rev-vdW-DF2 gives LuOCl (space group C2/m, no. 12) a lattice parameter a of 6.416 angstrom, a length of lattice vector b of 3.704 angstrom, a c lattice constant of 9.476 angstrom, a ρ$_{calc}$ of 6.855 g/cm³, an average nearest-neighbor distance of 2.390 angstrom and an average distance from Lu to its 4 nearest neighbors of 2.222 angstrom.

DFT-r2SCAN gives Ga$_7$N$_2$P$_3$As$_2$ (space group P1, no. 1) a lattice parameter a of 3.713 angstrom, a length of lattice vector b of 6.424 angstrom and a c lattice constant of 11.04 angstrom.

DFT-r2SCAN predicts that Cu6AuSn (space group P-6m2) has a lattice parameter a of 5.355 angstrom, a c lattice constant of 4.342 angstrom, a ρ$_{calc}$ of 10.73 g/cm³, an average nearest-neighbor distance of 2.589 angstrom and an average distance from Cu to its 12 nearest neighbors of 2.665 angstrom.

DFT-PBEsol predicts that Mn$_2$AlB$_2$ MAB phase has a lattice parameter a of 2.878 angstrom, a length of lattice vector b of 11.03 angstrom, a c lattice constant of 2.807 angstrom, a ρ$_{calc}$ of 5.911 g/cm³, an average nearest-neighbor distance of 1.997 angstrom and an average distance from Mn to its 6 nearest neighbors of 2.134 angstrom. Experiment gives it a = 2.919, b = 11.06, c = 2.901 Å (orthorhombic Fe2AlB2-type MAB phase, ceramic, XRD Rietveld refinement, on the paper's own axes).

DFT-r2SCAN gives chlorine on the sulfur site (Cl$_{S}$) in Be$_3$ZnS$_2$Se$_2$ (space group Cmm2, no. 35) (1 in 8) a lattice parameter a of 7.370 angstrom, a length of lattice vector b of 7.307 angstrom, a c lattice constant of 5.128 angstrom and a change in cell volume per atom of 1.185 %.

DFT-r2SCAN gives Ba$_2$OFAt (space group C2/m, no. 12) a lattice parameter a of 14.35 angstrom, a length of lattice vector b of 4.396 angstrom and a c lattice constant of 10.84 angstrom.

DFT-r2SCAN predicts that tungsten on the silicon site (W$_{Si}$) in K2NiF4-type Ca$_2$SiO$_4$ (1 in 5) has a lattice parameter a of 3.647 angstrom, a c lattice constant of 11.70 angstrom, an average nearest-neighbor distance at the 6-coordinate dopant site of 1.980 angstrom and a change in cell volume per atom of 5.083 %.

DFT-HSE06 gives silicon on the nitrogen site (Si$_{N}$) in Hf$_2$N$_2$Se (space group P6$_3$/mmc, no. 194) (1 in 16) a lattice parameter a of 3.673 angstrom, a c lattice constant of 13.17 angstrom, an average nearest-neighbor distance at the 4-coordinate dopant site of 2.507 angstrom and a change in cell volume per atom of 3.252 %.

DFT-r2SCAN gives Ti$_5$Co$_4$Cu (space group P4/mmm, no. 123) a lattice parameter a of 3.007 angstrom, a c lattice constant of 14.99 angstrom, a ρ$_{calc}$ of 6.599 g/cm³, an average nearest-neighbor distance of 2.595 angstrom and a minimum nearest-neighbour distance of 2.586 angstrom.

DFT-r2SCAN predicts that IrCo$_2$Pt (space group R-3m, no. 166) has a lattice parameter a of 2.671 angstrom, a c lattice constant of 25.53 angstrom, a ρ$_{calc}$ of 15.96 g/cm³, an average nearest-neighbor distance of 2.615 angstrom and a minimum nearest-neighbour distance of 2.603 angstrom.

DFT-r2SCAN predicts that Ga$_2$Al$_4$N$_3$P$_3$ (space group P3m1, no. 156) has a lattice parameter a of 3.500 angstrom and a c lattice constant of 17.12 angstrom.

DFT-HSE06 predicts that defect chalcopyrite ZnGa$_2$Se$_4$ (space group I-4, no. 82) has a lattice parameter a of 5.596 angstrom and a c lattice constant of 10.95 angstrom. When ZnGa2Se4 (I-4) is measured, a = 5.496, c = 10.99 Å (thiogallate).

DFT-HSE06 gives Cd$_3$SeTe$_2$ (space group Cc, no. 9) a lattice parameter a of 7.864 angstrom, a length of lattice vector b of 13.63 angstrom, a c lattice constant of 7.859 angstrom, a ρ$_{calc}$ of 5.615 g/cm³, an average nearest-neighbor distance of 2.726 angstrom and an angle between the a and c axes of the conventional cell of 109.4 °.

DFT-r2SCAN predicts that zinc on the cobalt site (Zn$_{Co}$) in B2 CoSi (12.5% Zn) has a lattice parameter a of 2.789 angstrom, an average nearest-neighbor distance at the 8-coordinate dopant site of 2.476 angstrom and a change in cell volume per atom of 2.845 %.

DFT-HSE06 predicts that rhenium on the bismuth site (Re$_{Bi}$) in Bi$_2$Ge$_3$O$_9$ (space group P6$_3$/m, no. 176) (1 in 4) has a lattice parameter a of 6.915 angstrom, a c lattice constant of 9.959 angstrom, an average nearest-neighbor distance at the 3-coordinate dopant site of 1.955 angstrom and a change in cell volume per atom of -4.349 %.

DFT-r2SCAN gives m-LaVO$_4$ a lattice parameter a of 6.723 angstrom, a length of lattice vector b of 7.291 angstrom, a c lattice constant of 8.399 angstrom and an angle between the a and c axes of the conventional cell of 125.7 °. In experiments on it, b = 7.283 Å (powder XRD at ambient pressure, on the paper's own axes).

DFT-PBEsol gives tin on the aluminum site (Sn$_{Al}$) (site 2 of 3) in La$_2$Au$_3$GaAl$_4$ (space group P-4m2, no. 115) (12.5% Sn) a lattice parameter a of 4.412 angstrom, a c lattice constant of 10.59 angstrom, an average nearest-neighbor distance at the 4-coordinate dopant site of 2.712 angstrom and a change in cell volume per atom of 2.004 %.

DFT-r2SCAN gives titanium on the hafnium site (Ti$_{Hf}$) (6-fold site) in Ti2Ni-type Hf$_2$Rh (1 in 16) a lattice parameter a of 12.25 angstrom, an average nearest-neighbor distance at the 6-coordinate dopant site of 2.689 angstrom and a change in cell volume per atom of -1.434 %.

DFT-r2SCAN gives K substituting for Rb in CsRbOsO4 (space group I-4) (1 in 4) a lattice parameter a of 6.673 angstrom, a c lattice constant of 8.356 angstrom, an average nearest-neighbor distance at the 4-coordinate dopant site of 2.662 angstrom and a change in cell volume per atom of -1.140 %.

DFT-r2SCAN gives tin on the aluminum site (Sn$_{Al}$) (next to 3 As and 1 P) in Ga$_4$Al$_2$P$_5$As (space group P3m1, no. 156) (1 in 6) a lattice parameter a of 3.893 angstrom, a c lattice constant of 19.23 angstrom, an average nearest-neighbor distance at the 4-coordinate dopant site of 2.572 angstrom and a change in cell volume per atom of 1.522 %.

DFT-r2SCAN predicts that tin on the phosphorus site (Sn$_{P}$) (site 3 of 4) in In$_2$NP (space group P3m1, no. 156) (8.33% Sn) has a lattice parameter a of 3.845 angstrom, a c lattice constant of 25.73 angstrom, an average nearest-neighbor distance at the 4-coordinate dopant site of 2.740 angstrom and a change in cell volume per atom of 1.250 %.

DFT-r2SCAN predicts that Ir$_2$PdSi$_2$ (space group P4/mbm, no. 127) has a lattice parameter a of 7.018 angstrom and a c lattice constant of 2.776 angstrom.

DFT-r2SCAN predicts that ScPt$_4$In$_3$ (space group C2/m, no. 12) (remark: doubtful: the cells may differ in a second way, such as a distortion that only some of them made, so their differences needn't come from the stated change) has a lattice parameter a of 8.680 angstrom, a length of lattice vector b of 4.303 angstrom and a c lattice constant of 8.413 angstrom.

DFT-r2SCAN predicts that F substituting for N (site 1 of 2) in Ta2N (space group P-31m) (1 in 9) has a lattice parameter a of 5.304 angstrom, a c lattice constant of 4.978 angstrom, an average nearest-neighbor distance at the 6-coordinate dopant site of 2.261 angstrom and a change in cell volume per atom of 1.473 %.

DFT-PBEsol predicts that MnFe2Co2 (space group C2/m) (remark: doubtful) has a lattice parameter a of 4.226 angstrom, a length of lattice vector b of 2.440 angstrom, a c lattice constant of 10.09 angstrom, a ρ$_{calc}$ of 9.172 g/cm³, an average nearest-neighbor distance of 2.431 angstrom and an average distance from Co to its 12 nearest neighbors of 2.447 angstrom.

DFT-r2SCAN predicts that zirconium on the scandium site (Zr$_{Sc}$) in B2 ScRu (space group Pm-3m, no. 221) (1 in 16) has a lattice parameter a of 3.203 angstrom, an average nearest-neighbor distance at the 8-coordinate dopant site of 2.758 angstrom and a change in cell volume per atom of 0.343 %.

DFT-PBEsol gives arsenic on the tellurium site (As$_{Te}$) (4-fold site) in Cr$_4$VTe$_8$ (space group P-3m1, no. 164) (1 in 16) a lattice parameter a of 7.656 angstrom, a c lattice constant of 5.902 angstrom, an average nearest-neighbor distance at the 4-coordinate dopant site of 2.474 angstrom and a change in cell volume per atom of -2.554 %.

DFT-r2SCAN predicts that K$_3$TaSe$_2$Po$_2$ (space group Fmm2, no. 42) has a lattice parameter a of 11.19 angstrom, a length of lattice vector b of 12.47 angstrom and a c lattice constant of 8.700 angstrom.

DFT-r2SCAN gives Te substituting for Se (4-fold site) in Bi2Se3O10 (space group C2/c) (1 in 6) a lattice parameter a of 16.14 angstrom, a length of lattice vector b of 7.669 angstrom, a c lattice constant of 8.132 angstrom, an average nearest-neighbor distance at the 4-coordinate dopant site of 1.819 angstrom and a change in cell volume per atom of 3.325 %.

DFT-r2SCAN predicts that tungsten on the titanium site (W$_{Ti}$) in delta′-Ti$_2$N (space group I4$_1$/amd, no. 141) (1 in 20) has a lattice parameter a of 4.133 angstrom, a c lattice constant of 8.804 angstrom, an average nearest-neighbor distance at the 3-coordinate dopant site of 2.100 angstrom and a change in cell volume per atom of -0.321 %.

r2SCAN+rVV10 predicts that antimony on the molybdenum site (Sb$_{Mo}$) (site 1 of 3) in WMo$_3$SSe$_7$ (space group Pm, no. 6) (1 in 12) has a lattice parameter a of 5.758 angstrom, a length of lattice vector b of 3.328 angstrom, a c lattice constant of 12.98 angstrom, an average nearest-neighbor distance at the 6-coordinate dopant site of 2.663 angstrom and a change in cell volume per atom of 1.841 %.

DFT-r2SCAN gives sulfur on the phosphorus site (S$_{P}$) (site 3 of 4) in InAl$_6$P$_4$As$_3$ (space group R3m, no. 160) (1 in 12) a lattice parameter a of 3.976 angstrom, a c lattice constant of 68.18 angstrom, an average nearest-neighbor distance at the 4-coordinate dopant site of 2.522 angstrom and a change in cell volume per atom of -0.024 %.